MgSb4Se7 in C2/m, #12
functional: r2SCAN+rVV10
formation energy: -0.47 eV/atom

Nb3Cl7 in Cmce, #64
functional: r2SCAN+rVV10
shear modulus: 23 GPa
E-modulus: 55 GPa

ZnPt5As in P4/mmm, #123
functional: r²SCAN
volume per atom: 15.7 Å³ per atom

MnMgAg2O4 in P2/m, #10
functional: r²SCAN
formation energy: -1.63 eV/atom

Co2Sc3Ge3 in Cmcm, #63
functional: GGA-PBEsol
B0: 126 GPa

A15 triniobium tin in Pm-3n, #223, (100) facet
functional: r²SCAN
work function φ: 3.87 eV

BiSr3N in Pm-3m, #221
functional: HSE06
computed Eg^dir: 0.92 eV
measured: band gap = 0.89 eV (powder, diffuse reflectance)

Ho4S3 in R-3m, #166, (01-15) facet
functional: r²SCAN
work function φ: 2.67 eV